{"compound": "Al₂₄Sc₇LuN₃₂", "space_group": "Cmm2", "method": "r2SCANh", "bandgap calculated with spin–orbit coupling (SOC) [eV]": 4.01, "ρ [g/cm^3]": 3.60, "E_compound − E_competing phases [meV atom⁻¹]": 216}
{"compound": "ordered Zr₀.₈₇₅Ti₀.₁₂₅O₂", "space_group": "P1", "method": "HSEsol", "bandgap calculated with spin–orbit coupling (SOC) [eV]": 4.82, "ρ [g/cm^3]": 5.99, "E_compound − E_competing phases [meV atom⁻¹]": 37}
{"compound": "AlMg₂₈Cu₂BiO₃₂", "space_group": "Cmmm", "method": "r2SCANh", "bandgap calculated with spin–orbit coupling (SOC) [eV]": 1.80, "ρ [g/cm^3]": 4.23, "E_compound − E_competing phases [meV atom⁻¹]": 97}
{"compound": "YIn31Se32S16", "space_group": "Cm", "method": "HSEsol", "bandgap calculated with spin–orbit coupling (SOC) [eV]": 2.26, "ρ [g/cm^3]": 4.19, "E_compound − E_competing phases [meV atom⁻¹]": 72}
{"compound": "Zn₇Mg₂₄CaTe₃₂", "space_group": "P-43m", "method": "HSEsol", "bandgap calculated with spin–orbit coupling (SOC) [eV]": 2.42, "ρ [g/cm^3]": 4.15, "E_compound − E_competing phases [meV atom⁻¹]": 25}
{"compound": "Zr₁₆CdPb₁₅O₄₈", "space_group": "Imm2", "method": "HSE", "bandgap calculated with spin–orbit coupling (SOC) [eV]": 3.74, "ρ [g/cm^3]": 7.81}
{"compound": "Mo₅Y₃₆TeO₇₂", "space_group": "P-1", "method": "HSE", "bandgap calculated with spin–orbit coupling (SOC) [eV]": 3.64}
{"compound": "Ba7SrSn8O16", "space_group": "P1", "method": "r2SCANh", "bandgap calculated with spin–orbit coupling (SOC) [eV]": 2.32, "ρ [g/cm^3]": 6.02, "E_compound − E_competing phases [meV atom⁻¹]": 104}
{"compound": "InAl16Sb15O48", "space_group": "R3", "method": "HSE", "bandgap calculated with spin–orbit coupling (SOC) [eV]": 3.51}
{"compound": "Al₃₁GaC₁₆Se₈S₈", "space_group": "P1", "method": "r2SCANh", "bandgap calculated with spin–orbit coupling (SOC) [eV]": 2.37, "ρ [g/cm^3]": 3.27, "E_compound − E_competing phases [meV atom⁻¹]": 13}
{"compound": "Cu₃₁Ba₁₆LiO₃₂", "space_group": "C2/m", "method": "HSE", "bandgap calculated with spin–orbit coupling (SOC) [eV]": 2.58, "ρ [g/cm^3]": 5.83, "E_compound − E_competing phases [meV atom⁻¹]": 3}
{"compound": "ordered GeTe₀.₈₇₅S₀.₁₂₅", "space_group": "P-1", "method": "HSE", "bandgap calculated with spin–orbit coupling (SOC) [eV]": 0.74}
{"compound": "Ag8Mg16Al7AsTe32", "space_group": "I-42m", "method": "HSEsol", "bandgap calculated with spin–orbit coupling (SOC) [eV]": 1.87, "ρ [g/cm^3]": 4.59, "E_compound − E_competing phases [meV atom⁻¹]": 22}
{"compound": "Nb₁₂Bi₃YO₃₆", "space_group": "Cm", "method": "r2SCANh", "bandgap calculated with spin–orbit coupling (SOC) [eV]": 3.42, "ρ [g/cm^3]": 6.06, "E_compound − E_competing phases [meV atom⁻¹]": 17}
{"compound": "MgHg3Cd8S12", "space_group": "P1", "method": "HSEsol", "bandgap calculated with spin–orbit coupling (SOC) [eV]": 1.70, "ρ [g/cm^3]": 5.40, "E_compound − E_competing phases [meV atom⁻¹]": 8}
{"compound": "BiInSe3", "space_group": "R3m", "method": "HSE", "bandgap calculated with spin–orbit coupling (SOC) [eV]": 0.53, "lab value": "BiInSe3 (alloy, R-3m): band gap = 0.85 eV (film, optical)"}
{"compound": "SnBe₅Cd₂₄Se₃₀", "space_group": "C2", "method": "HSEsol", "bandgap calculated with spin–orbit coupling (SOC) [eV]": 0.97, "ρ [g/cm^3]": 5.62, "E_compound − E_competing phases [meV atom⁻¹]": 41}
{"compound": "Cd23Be6GeSe30", "space_group": "P1", "method": "HSEsol", "bandgap calculated with spin–orbit coupling (SOC) [eV]": 1.20, "ρ [g/cm^3]": 5.58, "E_compound − E_competing phases [meV atom⁻¹]": 35}
{"compound": "Sc₃₁YSr₁₆O₆₄", "space_group": "Cm", "method": "HSE", "bandgap calculated with spin–orbit coupling (SOC) [eV]": 4.47}
{"compound": "Ti₄CaBa₃O₁₂", "space_group": "I4mm", "method": "HSE", "bandgap calculated with spin–orbit coupling (SOC) [eV]": 3.45}
{"compound": "SnSr₂₄Ge₇O₄₀", "space_group": "Imm2", "method": "r2SCANh", "bandgap calculated with spin–orbit coupling (SOC) [eV]": 3.92, "ρ [g/cm^3]": 5.22, "E_compound − E_competing phases [meV atom⁻¹]": 46}
{"compound": "N₈H₃₂GeTe₃Br₂₄", "space_group": "Pm-3m", "method": "HSE06+D3", "bandgap calculated with spin–orbit coupling (SOC) [eV]": 2.02, "ρ [g/cm^3]": 3.62, "E_compound − E_competing phases [meV atom⁻¹]": 8}
{"compound": "SnTiPb₁₈O₂₂", "space_group": "I4", "method": "HSE06+D3", "bandgap calculated with spin–orbit coupling (SOC) [eV]": 2.29, "ρ [g/cm^3]": 9.48, "E_compound − E_competing phases [meV atom⁻¹]": 18}
{"compound": "Ti₃La₂O₉", "space_group": "C2/m", "method": "HSE", "bandgap calculated with spin–orbit coupling (SOC) [eV]": 3.57}
{"compound": "Zn₃₁CdO₁₆Se₁₆", "space_group": "C2", "method": "r2SCANh", "bandgap calculated with spin–orbit coupling (SOC) [eV]": 1.72, "ρ [g/cm^3]": 5.76, "E_compound − E_competing phases [meV atom⁻¹]": 114}
{"compound": "Zn₂₄Hg₇CaS₃₂", "space_group": "Cm", "method": "r2SCANh", "bandgap calculated with spin–orbit coupling (SOC) [eV]": 2.49, "ρ [g/cm^3]": 4.97, "E_compound − E_competing phases [meV atom⁻¹]": 27}
{"compound": "Zn₁₅CdGe₁₆O₄₈", "space_group": "R3", "method": "r2SCANh", "bandgap calculated with spin–orbit coupling (SOC) [eV]": 4.18, "ρ [g/cm^3]": 6.36, "E_compound − E_competing phases [meV atom⁻¹]": 21}
{"compound": "InGa7Sb8", "space_group": "F-43m", "method": "HSE06+D3", "bandgap calculated with spin–orbit coupling (SOC) [eV]": 0.56, "ρ [g/cm^3]": 5.78, "E_compound − E_competing phases [meV atom⁻¹]": 12}
{"compound": "Cd₁₅Hg₁₆SrO₃₂", "space_group": "C2/m", "method": "r2SCANh", "bandgap calculated with spin–orbit coupling (SOC) [eV]": 1.90, "ρ [g/cm^3]": 8.75, "E_compound − E_competing phases [meV atom⁻¹]": 3}
{"compound": "Ga₉ZnAs₉S", "space_group": "R3m", "method": "HSE", "bandgap calculated with spin–orbit coupling (SOC) [eV]": 1.11}
{"compound": "Zn₁₆Hg₈Mg₈OS₃₁", "space_group": "Cm", "method": "r2SCANh", "bandgap calculated with spin–orbit coupling (SOC) [eV]": 2.48, "ρ [g/cm^3]": 4.67, "E_compound − E_competing phases [meV atom⁻¹]": 58}
{"compound": "Tl24Hg7CdBr40", "space_group": "I-4m2", "method": "HSEsol", "bandgap calculated with spin–orbit coupling (SOC) [eV]": 2.51, "ρ [g/cm^3]": 7.00, "E_compound − E_competing phases [meV atom⁻¹]": 20}